With vdW-DF3-opt1, we obtain for the point defect V_{Si} (q = 0) (site 2 of 2) in TiMoSi2C4 [P3m1] (supercell size: 32 atoms, reference: pure elements) a defect formation energy of 4.2 eV. Calculations on Ba2Ga3Al [Fmmm] with WC yield a density of states within about 0.4 eV of the Fermi level of 0.622 states/eV per atom. Calculations on CoNiAuAgSn4 [Cm] with AM05 (remark: doubtful: it includes the strain energy of another functional's geometry) yield an energy of formation of -0.2 eV per atom. Calculations on the point defect V_{Rh} (q = 0) in SrRhIrGe2 [I-4m2] (25-atom simulation cell) with DFT-PBEsol yield a density of states within about 0.4 eV of the Fermi level of 0.354 states/eV per atom. Calculations on TiMn2Al [Fm-3m] with TM (remark: doubtful) yield a density of states within about 0.2 eV of the Fermi level of 0.473 states/eV per atom, a mean Fermi velocity of 1.770 10⁵ m/s, a spin polarisation near the Fermi level of -87.45 % and a largest spin moment on one atom of 1.896 μB. With r2SCAN+rVV10, we obtain for an Y3Co(001) slab [Pnma] (15.4 Å slab) a density of states within about 0.2 eV of the Fermi level of 1.225 states/eV per atom. With MACE-MPA-0 (machine-learned potential), we obtain for Cd4S3Se [Pmn21] an energy of formation of -0.6 eV per atom. With r2SCAN+SOC, we obtain for the point defect V_{Zn} (q = 0) (site 3 of 4) in Mg3IrZn8 [P3m1] (supercell size: 36 atoms, reference: pure elements) (remark: doubtful: it includes the strain energy of another functional's geometry) a defect formation energy of 0.4 eV. With HSE06+D3(BJ), we obtain for the point defect As_{Se} (site 1 of 3) in NbSn2S3Se3 [P3m1] (1/12 substitution) a density of states within about 0.4 eV of the Fermi level of 0.165 states/eV per atom. With DFT-r2SCAN, we obtain for a neutral Ti vacancy (next to 3 N) in Ti3GaCN [P-3m1] (48-atom cell) a density of states within about 0.4 eV of the Fermi level of 0.351 states/eV per atom. With DFT (LDA), we obtain for a neutral Te vacancy (site 3 of 3) in Hf2NbS3Te3 [P3m1] (36-atom cell, from the pure elements) (remark: doubtful: it includes the strain energy of another functional's geometry) a defect formation energy of 3.2 eV. With mBEEF, we obtain for a neutral K vacancy (next to 2 F and 4 H) in K4H3F [I4/mmm] (32-atom cell) a net spin moment of the cell of 1 μB and a largest spin moment on one atom of 0.077 μB. Calculations on Rb2K2Zn2SiGe [Amm2] with SevenNet-0+D3(BJ) (machine-learned potential) yield a bulk modulus of 15 GPa. Calculations on Sc2Mn2FeCo3C2 [Fmmm] with DFT-HSE06 yield a density of states within about 0.4 eV of the Fermi level of 0.210 states/eV per atom, a spin polarisation near the Fermi level of 16.28 % and a largest spin moment on one atom of 3.171 μB. With HISS+SOC, we obtain for a nanosheet of HgPH3 [P21/m] (2 ML) an electron affinity of 2.8 eV. With DFT-HSE06, we obtain for a (100) film of CoAu2Zn5 (about 8 Å thick (on the ordered crystal's own axes), with Pt for the outermost Au) a density of states within about 0.2 eV of the Fermi level of 0.281 states/eV per atom. Calculations on the point defect P_{Ru} in rutile-type ruthenium dioxide (1/8 substitution) with BLYP yield a density of states within about 0.4 eV of the Fermi level of 0.652 states/eV per atom. With DFT-HSE06, we obtain for Sc3Ru2Cu [P4/mmm] a density of states within about 0.4 eV of the Fermi level of 0.411 states/eV per atom. With r2SCAN+rVV10, we obtain for NiC2N2SeS [Cm] a shear modulus (Hill average) of 13.97 GPa, a Young's modulus (Hill average) of 36.01 GPa, a largest spin moment on one atom of 1.435 μB, an energy of mixing from NiC2N2S2 and NiC2N2Se2 in the C2/m structure of 2.767 meV/atom and a Poisson's ratio (Hill average) of 0.289. Calculations on the point defect Nb_{Al} (next to 8 Al and 4 Ti) in TiAl2 [I41/amd] (1/16 substitution) with MACE-MPA-0 (machine-learned potential) yield a substitution energy of 0.6 eV. With DFT-PBEsol, we obtain for Cd4Hg4Se2TeS5 [Cm] an energy of mixing from Cd2Hg2SeTe3 and Cd2Hg2SeS3 in the P3m1 structure of 4.925 meV/atom. With DFT-PBEsol, we obtain for the (100) surface of ScNbSi [I4/mmm] (7.7 Å film) a work function of 3.7 eV. With DFT-PBEsol, we obtain for an YMn2PN(100) slab [Cmcm] (5.4 Å slab) a density of states within about 0.2 eV of the Fermi level of 0.613 states/eV per atom, a spin polarisation near the Fermi level of -11.74 % and a largest spin moment on one atom of 1.760 μB. With DFT-PBEsol, we obtain for the point defect Hf_{i} (q = 0) in Hf3CrAl3Ge2 [P31m] (27-atom simulation cell) a density of states within about 0.4 eV of the Fermi level of 0.593 states/eV per atom. With SCAN+rVV10, we obtain for CdHg2C3N6 [C2/m] (remark: doubtful: the cell and its end members may not have kept one structure) an energy of mixing from CdCN2 and HgCN2 in the R-3m structure of -0.522 meV/atom. Calculations on TiCoNi4Al4 [Cm] with HISS yield a density of states within about 0.2 eV of the Fermi level of 0.260 states/eV per atom. Calculations on HgSiO3 [R-3c] with DFT-HSE06 yield an energy of formation of -1.5 eV per atom. With DFT-PBEsol, we obtain for BaHBrCl [Pm] a shear modulus (Hill average) of 10.03 GPa, a Young's modulus (Hill average) of 27.13 GPa, a highest zone-centre vibration of the computed cell of 4115 cm⁻¹, an energy of mixing from BaHBr2 and BaHCl2 in the P2/m structure of 12.05 meV/atom, a Poisson's ratio (Hill average) of 0.352 and a longitudinal speed of sound in a polycrystal of 3.283 km/s. With DFT-r2SCAN, we obtain for the point defect V_{Si} (q = 0) (site 3 of 3) in SiC (silicon carbide) [Imm2] (30-atom simulation cell) a largest shift of a host atom of 0.299 Å. Calculations on a Co2AgCu(100) slab [I4/mmm] (5.3 Å slab) with HISS yield a calculated band gap of 0.0 eV. With HISS+SOC, we obtain for delta-platinum dibismuthide a calculated band gap of 0.0 eV. In the lab, PtBi2 (Pa-3) shows a band gap of 0 eV (a metal, no gap). With PET-OMat-S (machine-learned potential), we obtain for Ca4Au2Ge [R-3m] a bulk modulus of 39 GPa.